First-principles data

A Cd_S^{0} center in tetragonal Yb2CdS4 [I41/amd] (periodic cell with 28 atoms) was studied in rev-vdW-DF2 (remark: doubtful: a label or description may not fit the structure that was computed), where its density of states within about 0.4 eV of the Fermi level equals 0.283 states/eV per atom.
orthorhombic Ba2Nb2O7 [Cmc21] was studied in hybrid DFT (HSE06), where its lattice constant a equals 3.971 Å, its lattice constant b equals 6.091 Å and its lattice constant c equals 13.90 Å.
Within mBEEF, the tetragonal SrCoSi(100) surface [P4/nmm] (7.7-Å-thick slab) (remark: doubtful: it includes the strain energy of another functional's geometry) is found to have a surface energy of 1.1 J/m2.
A neutral Se vacancy (site 2 of 5) in In5Ga3Te3Se5 [P1] (32-atom cell) was studied in r²SCAN+D3(BJ), where its mean outward shift of the defect site's first shell of neighbours equals -0.153 Å and its largest shift of a host atom equals 0.519 Å.
Zn substituting for Ru in B2 TiRu [Pm-3m] (1 in 16) was studied in hybrid DFT (HSE06), where its density of states within about 0.4 eV of the Fermi level equals 0.180 states/eV per atom.
Zr4Au4Al3Ga [P-43m] was studied in hybrid DFT (HSE06), where its mean electron effective mass equals 0.34 m_e.
the tetragonal Nb4VMn5(110) surface [P4/mmm] (4.2-Å-thick slab) was studied in DFT (r2SCAN) (remark: doubtful), where its mean distance to the nearest neighbour equals 2.570 Å, its distance between the film's outermost nuclei equals 2.497 Å and its shortest distance between two atoms equals 2.488 Å.
Within TM, rhombohedral BaZrP2 [R-3m] (remark: doubtful: the average over energy may be far from the value at the Fermi level itself, and can even change the other way) is found to have a density of states within about 0.4 eV of the Fermi level of 0.217 states/eV per atom.
Within DFT (PBEsol), the monoclinic CaBi2O4(001) surface [C2/m] (18.3-Å-thick slab) is found to have a surface energy of 0.3 J/m2.
A neutral S vacancy (next to 2 Cu and 2 Zr) in a sheet of Cu2ZrS3 (36-atom cell) was studied in DFT-LDA, where its electron affinity equals 4.9 eV.
the tetragonal NaBaAgSnSe4(100) surface [I-4] (11.1-Å-thick slab) was studied in optB88-vdW, where its ionization energy equals 5.8 eV.
Within DFT-LDA, a P_C center (next to 3 Mo and 1 Si) in hexagonal MoSi2C3 [P63mc] (1 of 24 replaced) (remark: doubtful: it includes the strain energy of another functional's geometry) is found to have a substitution energy of -0.3 eV.
Within DFT (PBEsol), NbAu4 [I4/mmm] is found to have a lowest optical phonon at the zone centre (negative if imaginary) of 50.80 cm⁻¹.
Within TM, the (110) surface of IrRhZnSn [F-43m] (4.4 Å film) is found to have a work function of 4.8 eV.
Within EAM (force field), Ta3Fe [Pm-3n] is found to have a volume of 17 Å³/atom.
A Va_Si^{0} center in orthorhombic Sr2SiS4 [Ama2] (periodic cell with 28 atoms) was studied in hybrid DFT (HSE06), where its calculated widest gap near the Fermi level equals 2.631 eV and its calculated gap between filled and empty levels equals 2.631 eV. As measured, undoped Sr2SiS4 (monoclinic P21/m) has a band gap of 4.35 eV (powder, diffuse reflectance).
the hexagonal CaLaPt4In2(11-20) surface [P-6m2] (11.5-Å-thick slab) was studied in r²SCAN+SOC (remark: doubtful: it includes the strain energy of another functional's geometry), where its surface energy equals 1.1 J/m2.
L12 CoPt3 was studied in PBEsol+DMFT, where its largest lasting moment of a d shell in the paramagnet equals 1.762 μB and its largest instantaneous moment of a d shell equals 1.987 μB.
Within DFT (PBEsol), cubic Be3CuS4 [P-43m] is found to have a density of states within about 0.4 eV of the Fermi level of 0.506 states/eV per atom, a shear modulus (Hill average) of 24.96 GPa, a Young's modulus (Hill average) of 68.87 GPa, a highest zone-centre vibration of the computed cell of 575.7 cm⁻¹, an energy of mixing from BeS and CuS in the F-43m structure of 75.09 meV/atom and a Poisson's ratio (Hill average) of 0.379.
Within r²SCAN+rVV10, the monoclinic Sc2Co2Si(100) surface [C2/c] (12.7-Å-thick slab) is found to have a work function of 3.8 eV.
Within PET-OMat-S (machine-learned potential), tetragonal ZrTi5Fe4Cu2 [I4/mmm] is found to have a formation energy of -0.2 eV/atom.
A Cu_Au center (next to 4 Ag and 8 Au) in tetragonal Au5Ag4 [I4/mmm] (1 of 15 replaced) was studied in DFT (PBEsol), where its density of states within about 0.4 eV of the Fermi level equals 0.273 states/eV per atom.
Within DFT (r2SCAN), a Cd_Mg center in orthorhombic MgPt3 [Cmmm] (1 of 8 replaced) is found to have a density of states within about 0.4 eV of the Fermi level of 0.642 states/eV per atom.
orthorhombic In2BiTe [Cmcm] was studied in DFT-LDA, where its density of states within about 0.2 eV of the Fermi level equals 0.326 states/eV per atom.
Within DFT (PBEsol), the tetragonal Cs2MgSnTe4(100) surface [I-42m] (13.6-Å-thick slab) is found to have an electron affinity of 4.0 eV.
Within DFT (PBEsol), a neutral vanadium antisite on the Ga site in orthorhombic V2FeGa [Ama2] (periodic cell with 32 atoms) is found to have a density of states within about 0.4 eV of the Fermi level of 0.793 states/eV per atom.
Within DFT-LDA, Pd substituting for Ti in rhombohedral BaTiO3 [R3m] (1 in 9) is found to have a calculated widest gap near the Fermi level of 1.511 eV and a calculated gap between filled and empty levels of 1.511 eV. In the lab, undoped BaTiO3 (perovskite, P4mm) shows a band gap of 3.22 eV.
Within DFT-LDA, a Va_Sc^{0} center (site 2 of 3) in monoclinic Sc5TiAs6 [C2/m] (periodic cell with 36 atoms) is found to have a density of states within about 0.4 eV of the Fermi level of 0.273 states/eV per atom.
Within DFT-LDA, a S_Se center (5-fold site) in cubic CaY6Se8 [Fm-3m] (x_S = 12.5%) is found to have a density of states within about 0.4 eV of the Fermi level of 0.278 states/eV per atom.
Within DFT (PBEsol), orthorhombic CrMn2C [Cmcm] is found to have a lattice constant a of 2.658 Å, a lattice constant b of 8.197 Å, a lattice constant c of 6.593 Å, a density of 8.042 g/cm³, a mean distance to the nearest neighbour of 1.988 Å and a shortest distance between two atoms of 1.976 Å.
A neutral Mg vacancy in MgMnSi [P4/nmm] (24-atom cell) was studied in PBEsol+DMFT, where its largest lasting moment of a d shell in the paramagnet equals 1.824 μB and its largest instantaneous moment of a d shell equals 2.537 μB.
trigonal Ca2IrZn6 [P-3m1] was studied in DFT (PBEsol), where its formation energy equals -0.3 eV/atom.